Simulation summary

MnFe3Zn2Al2 [Fmmm]; DFT-r2SCAN; VRH Poisson's ratio: 0.290; polycrystalline P-wave velocity: 5.641 km/s; S-wave velocity of the polycrystalline material: 3.066 km/s; Debye temperature from elastic constants: 434.3 K
WPt$_{12}$ [#204]; DFT-PBEsol; VRH Poisson's ratio: 0.375; polycrystalline P-wave velocity: 4.177 km/s; S-wave velocity of the polycrystalline material: 1.868 km/s; Debye temperature from elastic constants: 251.4 K
Ti3AlC [Pm-3m]; DFT-PBEsol; VRH Poisson's ratio: 0.229; polycrystalline P-wave velocity: 8.489 km/s; S-wave velocity of the polycrystalline material: 5.033 km/s; Debye temperature from elastic constants: 685.4 K; vs expt.: Poisson's ratio 0.25 (powder)
Lu6Al2N [Fm-3m]; DFT-r2SCAN; VRH Poisson's ratio: 0.222; polycrystalline P-wave velocity: 3.898 km/s; S-wave velocity of the polycrystalline material: 2.329 km/s; Debye temperature from elastic constants: 273.3 K
Cs$_{2}$CdNiF$_{6}$ [#225]; MACE-MPA-0 (machine-learned potential) (remark: not the ground state); VRH Poisson's ratio: 0.260; polycrystalline P-wave velocity: 4.251 km/s; S-wave velocity of the polycrystalline material: 2.421 km/s; Debye temperature from elastic constants: 310.9 K
Ta3Pd [Pm-3n]; DFT-PBEsol; VRH Poisson's ratio: 0.319; polycrystalline P-wave velocity: 4.679 km/s; S-wave velocity of the polycrystalline material: 2.413 km/s; Debye temperature from elastic constants: 313.2 K
KLaTa$_{2}$O$_{6}$ [#225]; DFT-PBEsol; VRH Poisson's ratio: 0.325
Ca3Ni4In4 [I-43m]; DFT-PBEsol; VRH Poisson's ratio: 0.344; polycrystalline P-wave velocity: 4.303 km/s; S-wave velocity of the polycrystalline material: 2.098 km/s; Debye temperature from elastic constants: 255.7 K
VPd$_{12}$ [#204]; DFT-PBEsol; VRH Poisson's ratio: 0.362
rock salt TiC [#225]; DFT-PBEsol; VRH Poisson's ratio: 0.212; polycrystalline P-wave velocity: 10.18 km/s; S-wave velocity of the polycrystalline material: 6.157 km/s; Debye temperature from elastic constants: 943.6 K; vs expt.: Poisson's ratio 0.19 (ceramic, 298 K, hot-pressed, pulse echo overlap), longitudinal speed of sound 10.09 km/s (ceramic, 96% dense, pulse-echo ultrasonic), transverse speed of sound 6.1 km/s (ceramic, 96% dense, pulse-echo ultrasonic), Debye temperature 935 K (300 K)
LiCaCoH6 [F-43m]; DFT-PBEsol; VRH Poisson's ratio: 0.240; polycrystalline P-wave velocity: 6.121 km/s; S-wave velocity of the polycrystalline material: 3.581 km/s; Debye temperature from elastic constants: 582.9 K
CaY$_{6}$Se$_{8}$ [#225]; DFT-HSE06; VRH Poisson's ratio: 0.249
V$_{6}$IrAu [#200]; DFT-HSE06; VRH Poisson's ratio: 0.290; polycrystalline P-wave velocity: 6.048 km/s; S-wave velocity of the polycrystalline material: 3.289 km/s; Debye temperature from elastic constants: 457.6 K
Co$_{11}$Pb$_{5}$ [#221]; DFT-PBEsol; VRH Poisson's ratio: 0.410; polycrystalline P-wave velocity: 3.696 km/s; S-wave velocity of the polycrystalline material: 1.446 km/s; Debye temperature from elastic constants: 201.3 K
RuCo$_{2}$Cu$_{2}$Al$_{5}$ [#38]; DFT-PBEsol; VRH Poisson's ratio: 0.296; polycrystalline P-wave velocity: 6.553 km/s; S-wave velocity of the polycrystalline material: 3.528 km/s; Debye temperature from elastic constants: 508.1 K
Nb3S [Pm-3n]; DFT-PBEsol; VRH Poisson's ratio: 0.307; polycrystalline P-wave velocity: 5.928 km/s; S-wave velocity of the polycrystalline material: 3.131 km/s; Debye temperature from elastic constants: 417.2 K
ScCu5 [F-43m]; DFT-PBEsol; VRH Poisson's ratio: 0.340
VCrIrSi [#216]; SOGGA; VRH Poisson's ratio: 0.345
La2CoRh3Pt6 [C2/m]; DFT-PBEsol (remark: not the ground state); VRH Poisson's ratio: 0.312; polycrystalline P-wave velocity: 4.574 km/s; S-wave velocity of the polycrystalline material: 2.392 km/s; Debye temperature from elastic constants: 307.2 K
ordered MnFe$_{2}$Mg$_{0.5}$Zn$_{0.5}$N [#139]; DFT-r2SCAN; VRH Poisson's ratio: 0.328; polycrystalline P-wave velocity: 6.231 km/s; S-wave velocity of the polycrystalline material: 3.153 km/s; Debye temperature from elastic constants: 463.1 K
LaYPt4Ni6 [Immm]; DFT-r2SCAN; VRH Poisson's ratio: 0.317; polycrystalline P-wave velocity: 4.652 km/s; S-wave velocity of the polycrystalline material: 2.407 km/s; Debye temperature from elastic constants: 319.9 K
K$_{2}$MnI$_{6}$ [#225]; PET-OMat-S (machine-learned potential); VRH Poisson's ratio: 0.335; polycrystalline P-wave velocity: 1.962 km/s; S-wave velocity of the polycrystalline material: 0.978 km/s; Debye temperature from elastic constants: 95.11 K
MoNi$_{5}$ [#216]; DFT-PBEsol; VRH Poisson's ratio: 0.296
BaTaO3 [Pm-3m]; DFT-HSE06; VRH Poisson's ratio: 0.287; polycrystalline P-wave velocity: 6.069 km/s; S-wave velocity of the polycrystalline material: 3.317 km/s; Debye temperature from elastic constants: 461.4 K